Calculated properties

| compound | space group | case | method | remark | result | lab value |
|---|---|---|---|---|---|---|
| tetragonal SnRuCa | P4/nmm, #129 | - | BEEF-vdW | - | density of states within about 0.2 eV of the Fermi level 0.404 states/eV per atom | - |
| IrB | P63/mmc | - | r2SCAN+rVV10 | - | density of states within about 0.2 eV of the Fermi level 0.139 states/eV per atom | - |
| tetragonal Ga2Ti6N | I4/mmm, #139 | - | DFT (PBEsol) | - | density of states within about 0.2 eV of the Fermi level 1.258 states/eV per atom; shear modulus (Hill average) 47.24 GPa; Young's modulus (Hill average) 128.2 GPa; elastic constant C11 241.0 GPa; elastic constant C12 73.55 GPa; elastic constant C13 138.3 GPa | - |
| rhombohedral ZrSc2N2 | R-3m, #166 | - | hybrid DFT (HSE06) | - | density of states within about 0.2 eV of the Fermi level 0.384 states/eV per atom | - |
| hexagonal SnTi2 | P63/mmc, #194 | at 4 GPa | DFT-LDA | doubtful: the average over energy may be far from the value at the Fermi level itself, and can even change the other way | density of states within about 0.2 eV of the Fermi level 0.627 states/eV per atom | - |
| cubic AgCsFr2F6 | Fm-3m, #225 | - | PBEsol+SOC | - | density of states within about 0.2 eV of the Fermi level 0.895 states/eV per atom | - |
| cubic IrRh3 | Pm-3m, #221 | uniaxially strained by +1.5% along [001] | SCAN | - | density of states within about 0.2 eV of the Fermi level 1.188 states/eV per atom; mean Fermi velocity 5.269 10⁵ m/s | - |
| tetragonal AuNbTi | P4/nmm, #129 | - | optB86b-vdW | - | density of states within about 0.2 eV of the Fermi level 0.931 states/eV per atom | - |
| L12-ordered PtFe3 | - | (110) plane strained biaxially by -1.2% | LDA (VWN) | - | density of states within about 0.2 eV of the Fermi level 1.218 states/eV per atom; mean Fermi velocity 2.909 10⁵ m/s; spin polarisation near the Fermi level -48.34 %; largest spin moment on one atom 2.671 μB | unstrained PtFe3 (Pm-3m): ordered moment 2.7 μB (for Fe) |
| MgGaAl | Imma | - | HISS | - | density of states within about 0.2 eV of the Fermi level 0.303 states/eV per atom | - |
| 2H-tantalum disulfide | P63/mmc, #194 | uniaxially strained by -1.5% along [11-20] | r2SCAN+D3(BJ) | - | density of states within about 0.2 eV of the Fermi level 0.743 states/eV per atom; energy relative to the unstrained cell 2.666 meV/atom; uniaxial stress, positive in tension -2.993 GPa | - |
| Mn2CoSn | F-43m | - | PBEsol+SOC | - | density of states within about 0.2 eV of the Fermi level 1.336 states/eV per atom; largest orbital moment on one atom, in size 0.070 μB | - |
| tetragonal CoRuTiP2 | I-4m2, #119 | at the lattice parameters of ScRuCoP2 | hybrid DFT (HSE06) | - | density of states within about 0.2 eV of the Fermi level 0.365 states/eV per atom | - |
| CsCl-type ruthenium monosilicide | Pm-3m, #221 | +3.38% shear, axes [110] and [001] | AM05 | - | density of states within about 0.2 eV of the Fermi level 0.105 states/eV per atom; energy relative to the unstrained cell 4.271 meV/atom; shear stress 3.387 GPa | - |
| rhombohedral BiZr2NaTe2 | R-3m, #166 | at 4.5 GPa | rMS-RPBEl | - | density of states within about 0.2 eV of the Fermi level 0.379 states/eV per atom | - |
| tetragonal SnHgAu2Te4 | I-42m, #121 | - | hybrid DFT (HSE06) | - | density of states within about 0.2 eV of the Fermi level 0.028 states/eV per atom | - |
| monoclinic BiAu3Se4 | C2/m, #12 | at the lattice parameters of Ag3BiSe4 | DFT (PBEsol) | - | density of states within about 0.2 eV of the Fermi level 0.291 states/eV per atom | - |
| Ni2TaAl3 | Cmmm | - | DFT-LDA | - | density of states within about 0.2 eV of the Fermi level 0.549 states/eV per atom | - |
| tetragonal Cu2TiY | P4/mmm, #123 | - | vdW-DF-cx | - | density of states within about 0.2 eV of the Fermi level 1.110 states/eV per atom; mean Fermi velocity 2.488 10⁵ m/s; spin polarisation near the Fermi level 29.81 %; largest spin moment on one atom 0.371 μB | - |
| diamond-cubic germanium | - | - | GFN1-xTB (tight binding) | - | density of states within about 0.2 eV of the Fermi level 0.023 states/eV per atom | - |
| tetragonal NiV2Si | P4/mmm, #123 | - | HISS | - | density of states within about 0.2 eV of the Fermi level 0.522 states/eV per atom; mean Fermi velocity 4.904 10⁵ m/s | - |
| monoclinic Sc4GeSe2Te | P2/m, #10 | - | DFT (r2SCAN) | - | density of states within about 0.2 eV of the Fermi level 0.413 states/eV per atom | - |
| monoclinic ZnAg2GeSeTe3 | Cm, #8 | - | optB88-vdW | - | density of states within about 0.2 eV of the Fermi level 0.208 states/eV per atom | - |
| rhombohedral TlNi2Fe2 | R-3m, #166 | - | DFT (PBEsol) | - | density of states within about 0.2 eV of the Fermi level 1.049 states/eV per atom; spin polarisation near the Fermi level -60.07 %; shear modulus (Hill average) 32.02 GPa; Young's modulus (Hill average) 89.97 GPa; elastic constant C11 272.9 GPa; elastic constant C12 129.7 GPa | - |